r2SCAN+rVV10 predicts that an α-dinitrogen tetraoxide(310) slab has a surface energy per unit area of 0.16 J m⁻².

r2SCAN meta-GGA predicts that an YMnIr(121) slab (space group Imma, #74) has a WF of 3.59 eV.

r2SCAN meta-GGA gives a PtSi15B8P8(111) slab (space group C2, #5) (remark: perhaps lowered by a distortion) a surface energy per unit area of 1.39 J m⁻².

r2SCAN+rVV10 gives Hg8Cd3AuTe8S4 (space group Cm) a calculated band gap of 0.00 eV.

HSE06 hybrid DFT predicts that stephanite (Ag5SbS4) has a calculated E_g (direct) of 1.56 eV and a calculated band-gap energy (incl. SOC) of 1.53 eV. Experiment gives Ag5SbS4 (Cmc21) a band gap of 1.62 eV (stephanite, powder, diffuse reflectance spectroscopy) and a band gap of 1.6 eV (stephanite).

r2SCAN meta-GGA gives the (211) surface of LiAg3 (space group Pm-3m) a surface energy per unit area of 0.95 J m⁻².

HSE06 hybrid DFT gives beta-LaSc3(BO3)4 (space group R32) an enthalpy of formation of -3.20 eV per atom.

r2SCAN meta-GGA predicts that Nd5Ir2Pb (space group I4/mcm, #140) has an enthalpy of formation of -0.71 eV per atom.

r2SCAN+rVV10 gives a Hg2ZnTe3(33-1) slab (space group Cc, #9) a surface energy per unit area of 0.31 J m⁻².

r2SCAN meta-GGA gives InO (indium(II) oxide) (space group I4/mmm, #139) a rigidity modulus of 27 GPa and a Young's modulus (Y) of 75 GPa.

HSE06 hybrid DFT predicts that RaCa2O3 (space group P-3m1, #164) has a calculated band gap of 3.67 eV.

r2SCAN meta-GGA predicts that PrCuO2 (space group R-3m) has a crystal density of 5.55 g/cm³ and a decomposition energy ΔE_d (compound minus competing phases) of 35 meV atom⁻¹.

r2SCAN meta-GGA predicts that Ca2AgSi2 (space group C2/m, #12) has an enthalpy of formation of -0.50 eV per atom.

r2SCANh gives TlSbTe2 (thallium antimony ditelluride) (space group R-3m, #166) a calculated E_g (direct) of 0.60 eV, a crystal density of 7.08 g/cm³ and a decomposition energy ΔE_d (compound minus competing phases) of -14 meV atom⁻¹. Experiment gives it a density of 7.26 g/cm³.

r2SCAN meta-GGA predicts that Cu3Au-type TiZn3 (treated as non-magnetic) has a bulk modulus B_0 of 113 GPa.

r2SCAN meta-GGA gives a Zn2AsN3(100) slab (space group Cmc21, #36) an ionisation energy of 5.72 eV.

r2SCAN meta-GGA predicts that Ti2Al4C5 (space group R-3m, #166) has a bulk modulus B_0 of 200 GPa.

r2SCAN+U predicts that wolframite-type MgWO4 (space group P2/c) (remark: without LO-TO splitting) has a highest Γ-point phonon frequency of 920 cm^-1. Experimentally, it has a highest zone-centre phonon of 916.8 cm⁻¹ (wolframite, highest Raman-active mode (Ag); infrared modes not listed, Raman spectroscopy).

r2SCAN+rVV10 predicts that YPd5Sn (space group Pnma) has a volume per atom of 17.6 Å³ per atom.

r2SCAN+rVV10 gives InRuO4 (space group P21/c, #14) a calculated band gap of 0.62 eV.

r2SCAN meta-GGA gives BaY2Se4 (space group Pnma, #62) a bulk modulus B_0 of 55 GPa.

HSE06 hybrid DFT gives ScSiO3 (space group P-31m, #162) a calculated band gap of 3.93 eV.

r2SCAN meta-GGA gives the (121) surface of YCoO3 (yttrium orthocobaltite) (space group Pnma, #62) (treated as non-magnetic) a surface energy per unit area of 1.74 J m⁻².

r2SCAN meta-GGA predicts that a Nb3Al2N(100) slab (space group P4132, #213) has a WF of 3.83 eV.

r2SCAN meta-GGA predicts that a MgTa3Os4(314) slab (space group I4/mmm, #139) has a WF of 4.11 eV.

r2SCAN meta-GGA predicts that Rh5Si3 (space group Pbam, #55) has a root mean square Fermi velocity of 2.72 10⁵ m/s, an a-axis plasma frequency of 3.03 eV, an ω_p (E ∥ b) of 2.12 eV and a c-axis plasma frequency of 3.00 eV.

r2SCAN meta-GGA gives MnCo3Ge2 (space group Pmma, #51) a largest local moment of 3.48 Bohr magnetons, a saturation magnetisation μ_0M_s of 0.49 T, an abs(P(E_F)) of 19 % and an energy of the lowest non-ferromagnetic order relative to the ferromagnetic state of -9 meV per magnetic atom.

r2SCAN meta-GGA gives an InGaTe3(11-1) slab (space group Cc, #9) (remark: perhaps lowered by a distortion) a surface energy per unit area of 0.38 J m⁻².

the study of doping limits (r2SCAN, against HSE06's band edges) predicts that TaVO5 (space group P4/n) has an n-type doping limit below the CBM of -0.75 eV.

HSE06 hybrid DFT gives Li4TaNb3O12 (space group R3) a volume per atom of 10.5 Å³ per atom.

r2SCAN meta-GGA predicts that TiGe2 (titanium digermanide) (space group P6222, #180) has a volume per atom of 15.8 Å³ per atom. When TiGe2 (Fddd) is measured, the volume is 15.97 Å³/atom (diffraction).

HSE06 hybrid DFT predicts that LiSbO3 (space group Pnna) has a calculated E_g (direct) of 4.28 eV and a calculated band-gap energy (incl. SOC) of 4.29 eV.